trigonal HfTiNbN₃ in P-3m1, +3% uniaxial strain along [0001] / r2SCAN meta-GGA / cell parameter a 3.081 Å / cell parameter along the c axis 15.65 Å / ρ 9.328 g cm⁻³ / ⟨dNN⟩ 2.185 Å / minimum distance from N to its nearest neighbors 2.116 Å / longest N bond length in the first coordination shell 2.248 Å
orthorhombic HfO₂ in Pca2₁, -1.6% uniaxial strain along [010] / vdW-DF / calculated lowest direct bandgap 4.498 eV [experiment: unstrained HfO2 (monoclinic, P21/c): smallest direct gap = 5.61 eV (powder, 300 K, diffuse reflectance)]
tetragonal SrAl₂ZrO₆ in P4/mmm / GGA-PBE / average electron effective mass 0.63 mₑ
InAlPAs in P3m1 / GW (G₀W₀@PBE) / calculated energy gap 1.10 eV
monoclinic PdPt₃Ge₄ in Pm, +1.5% biaxial strain in the (010) plane / GGA-PBE / longest Ge bond length in the first coordination shell 2.720 Å / out-of-plane strain normal to (010) -1.840 %
cubic Sr in Fm-3m / GGA-PBEsol / ρ 2.807 g cm⁻³ / ⟨dNN⟩ 4.185 Å / cell parameter a 5.919 Å / average Sr-site bond length (12 nearest neighbors) 4.185 Å [experiment: density = 2.6 g/cm³ (α, 300 K), a = 6.085 Å (α, fcc, 298 K)]
cubic CdSe in F-43m, +1.5% biaxial strain in the (111) plane / r2SCAN meta-GGA / lowest Γ-point phonon frequency excluding acoustic modes (imaginary reported as negative) 157.7 cm⁻¹
Sn2GePb in Pmm2 / PET-MAD-S 1.6 (machine-learned potential) (remark: without LO-TO splitting) / highest-frequency Γ mode without LO–TO splitting 208 cm⁻¹
orthorhombic SnMo₃S₈ in Imm2 / PBE+D3(BJ) / heat of formation -0.66 eV per atom
HfSnO4 in P-421m / r2SCANh / calculated lowest direct bandgap 4.215 eV
fcc Ru / GGA-PBEsol / atomic volume 13.4 Å³/atom [experiment: Ru (P63/mmc): volume = 13.55 Å³/atom (diffraction)]
rhombohedral MgGeN₂ in R3m / PET-OMAD-S (machine-learned potential) / isotropic shear modulus μ (Hill approximation) 64.41 GPa / polycrystalline Young's modulus (Hill) 167.1 GPa / C11 247.7 GPa / C12 99.63 GPa / C13 61.45 GPa / C33 293.6 GPa